Task: estimate the DFT (PBEsol) result for PbNbO₃ in Pm3̄m.
Answer: min. optical phonon freq. at Γ (imag. as negative) 31.78 cm-1

Task: estimate the hybrid DFT (HSE06) result for alpha-PbO2-type tin dioxide in Pbcn.
Answer: calculated bandgap 3.02 eV
In experiments on SnO2 (Pbcn), the band gap is 3.74 eV (film, optical transmission).

Q: What does DFT (PBEsol) give for TaW₂N₃ in P6̄m2 (under biaxial strain of +1% in the (0001) plane)?
A: The density of states within about 0.2 eV of the Fermi energy is 0.426 states/eV per atom.

Q: What does LAK give for Pu2C3-type lanthanum sesquicarbide (uniaxial strain ε = -1.5% along [111])?
A: The calculated bandgap is 0.00 eV.
Measurements on unstrained La2C3 (I-43d) find a band gap of 0 eV (a metal, no gap).

Task: estimate the DFT (PBE) result for AlB2-type zirconium diboride in P6/mmm (under biaxial strain of -2.4% in the (0001) plane).
Answer: atomic volume 9.9 Å^3/atom
In the lab, unstrained ZrB2 (P6/mmm) shows a volume of 10.18 Å³/atom (diffraction).

Task: estimate the DFT (LDA) result for ordered Ta₁.₅Nb₀.₅O₅ in Pm (under biaxial strain of +0.8% in the (001) plane).
Answer: atomic volume 13.6 Å^3/atom

Q: What does DFT (PBE) give for La₂FeAlO₆ in I4/m (under biaxial strain of -3% in the (110) plane) (remark: doubtful: the cells may be in different spin or electronic states, so their differences needn't come from the stated change)?
A: The net spin moment is 0.10 μB/atom.

Q: What does DFT (PBE) give for SnGeBi4Te8 in C2/m (-2.25% biaxial strain in the (001) plane)?
A: The maximum distance from Te to its first-shell neighbors is 3.389 Å.

Q: What does DFT (PBEsol) give for Pb₂SbVO₆ in Pmm2?
A: The ΔEf is -1.60 eV atom⁻¹.

Q: What does DFT (PBE) give for a 2D form of ReSeTe (at the lattice parameters of WSeTe) (remark: doubtful)?
A: The workfunction is 3.74 eV.

Q: What does DFT (LDA) give for CaOsSe₃ in I4/mcm (remark: doubtful: it includes the strain energy of another functional's geometry)?
A: The ΔEf is -0.52 eV atom⁻¹.

Task: estimate the RPBE result for ordered CdS₀.₅Se₀.₅ in P4̄m2 (under biaxial strain of -1.5% in the (001) plane).
Answer: calculated bandgap 0.78 eV